## MgNb₂O₆ (magnesium niobate) (Pbcn, #60)
r2SCAN+rVV10 results
cell volume per atom: 11.2 Å³ per atom
expt.: volume = 11.31 Å³/atom (diffraction)

## CsBa₂SnS₄Cl (P2₁/c, #14)
rev-vdW-DF2 results
cell volume per atom: 30.7 Å³ per atom
expt.: volume = 30.44 Å³/atom (153 K, diffraction)

## SrTa₂O₆ (strontium metatantalate) (Pnma, #62)
vdW-DF2 results
cell volume per atom: 14.1 Å³ per atom
expt.: volume = 13.12 Å³/atom (diffraction)

## monoclinic molybdenum dioxide (P2₁/c, #14)
rVV10 results
cell volume per atom: 11.4 Å³ per atom
expt.: volume = 10.83 Å³/atom (diffraction)

## hcp dysprosium
vdW-DF-cx results
cell volume per atom: 30.1 Å³ per atom
expt.: volume = 31.52 Å³/atom (diffraction)

## BeBr2 (Ibam)
PBE0 results
cell volume per atom: 35.4 Å³ per atom
expt.: volume = 26.77 Å³/atom (diffraction)

## LaAl (Cmcm)
MS2 results
cell volume per atom: 25.9 Å³ per atom

## spinel MnV₂O₄
r2SCAN+rVV10 results
cell volume per atom: 10.8 Å³ per atom
expt.: volume = 11.04 Å³/atom (diffraction)

## tetragonal spinel LiZnNbO4 (P4322)
r2SCAN0 results
cell volume per atom: 10.9 Å³ per atom
expt.: volume = 11.07 Å³/atom (293 K, diffraction)

## CsCdAuS₂ (Cmme, #67)
DFT-r2SCAN results
cell volume per atom: 28.8 Å³ per atom
expt.: volume = 27.93 Å³/atom (diffraction)

## CuSe₃Br (Pmna, #53)
vdW-DF2 results
cell volume per atom: 29.3 Å³ per atom
expt.: volume = 24.80 Å³/atom (diffraction)

## tetragonal barium acetylide (I4/mmm, #139)
HSE06+D3 results
cell volume per atom: 22.2 Å³ per atom